## PbF4 (lead tetrafluoride) [C2/c]
HSE06+D3 results
remark: doubtful: two programs disagree under rVV10
average volume per atom: 12 Å^3/atom
lab value: PbF4 (I4/mmm): volume 14.48 Å³/atom (diffraction)

## intermetallic CoPt4Ni3 [I4/mmm]
r²SCAN results
average volume per atom: 13 Å^3/atom

## In3Ga4Sb4As3 [R3m]
r²SCAN results
average volume per atom: 29 Å^3/atom

## L12 Ni3Sn, (001) biaxial strain, ε = +1%
r²SCAN results
average volume per atom: 13 Å^3/atom
lab value: unstrained Ni3Sn (Pm-3m): volume 13.03 Å³/atom (diffraction)

## intermetallic ScPd2Ga4 [R-3m], uniaxial [11-20] strain of +1%
HSE12s results
average volume per atom: 17 Å^3/atom

## intermetallic Ti4RuCo4Ni [P4/mmm]
GGA-PBEsol results
average volume per atom: 12 Å^3/atom

## V4C2AsSe [P-6m2]
r²SCAN results
average volume per atom: 12 Å^3/atom

## In7GaSb5As3 [P3m1]
r²SCAN results
average volume per atom: 32 Å^3/atom

## barium yttrium titanium oxide (BaYTi2O6) [P4/mmm]
r²SCAN results
average volume per atom: 12 Å^3/atom

## intermetallic NbW2AgAl5 [C2]
MACE-MPA-0 (machine-learned potential) results
average volume per atom: 16 Å^3/atom

## TiCl2 (titanium dichloride) [Fmm2], (010) biaxial strain, ε = +1%
r2SCAN+D3(BJ) results
average volume per atom: 20 Å^3/atom

## C46H26Br6N8O12 [P-1], at 3 GPa
rVV10 results
average volume per atom: 10 Å^3/atom

## Sn2BiScSe2S3 [Cm], (001) biaxial strain, ε = +3.6%
HSE results
average volume per atom: 29 Å^3/atom

## intermetallic Pt3Cu4Sn [C2/m]
PET-OMat-S (machine-learned potential) results
average volume per atom: 14 Å^3/atom

## barium ruthenium mercury nitride (Ba2RuHgN) [P4/mmm]
r2SCAN+SOC results
average volume per atom: 26 Å^3/atom

## Zr2NbVO8F2 [Cm]
HSE results
average volume per atom: 14 Å^3/atom

## CdSnAsP [Ama2], C2-type order, 58% pairs of dissimilar atoms
GGA-PBEsol results
average volume per atom: 26 Å^3/atom

## intermetallic Ca2Pd2Sn3Pb [Cm]
GGA-PBEsol results
average volume per atom: 23 Å^3/atom

## nickel niobium germanide (NiNbGe2) [P4/nmm], spin-polarized, FM
GGA-PBEsol results
average volume per atom: 15 Å^3/atom

## C3ClN [P21/m]
HSE06+D3 results
average volume per atom: 19 Å^3/atom

## barium zirconium lead oxide (Ba2ZrPbO6) [P4/mmm]
SCAN results
average volume per atom: 15 Å^3/atom

## zirconium niobium nitride (Zr3Nb4N7) [R-3m], at 6 GPa
GGA-PBEsol results
average volume per atom: 11 Å^3/atom

## L21 Co2MnGa
GGA-PBEsol results
average volume per atom: 11 Å^3/atom

## barium silver arsenide (BaAg2As2) [I4/mmm]
r²SCAN results
average volume per atom: 24 Å^3/atom
lab value: volume 23.02 Å³/atom (295 K, diffraction)

## cadmium zinc telluride (CdZnTe2) [Pna21]
r²SCAN results
average volume per atom: 32 Å^3/atom

## copper iron sulfide (Cu3FeS4) [I-42m]
MACE-MPA-0 (machine-learned potential) results
average volume per atom: 18 Å^3/atom

## intermetallic Ca3Mg [Cmcm], uniaxial [001] strain of +0.75%
GGA-PBEsol results
average volume per atom: 36 Å^3/atom

## K2SI3Br3 [Fmm2], +0.8% biaxial strain in the (001) plane
LDA results
average volume per atom: 31 Å^3/atom

## V2CSb [P63/mmc], (0001) biaxial strain, ε = +1.5%
GGA-PBEsol results
average volume per atom: 13 Å^3/atom

## intermetallic Au2AgPd2Zn2 [C2/m]
TM results
average volume per atom: 15 Å^3/atom

## hafnium zirconium sulfide (HfZrS3) [C2/m]
r²SCAN results
average volume per atom: 20 Å^3/atom

## CaV2O6 (calcium metavanadate) [P4/mmm]
r²SCAN results
average volume per atom: 11 Å^3/atom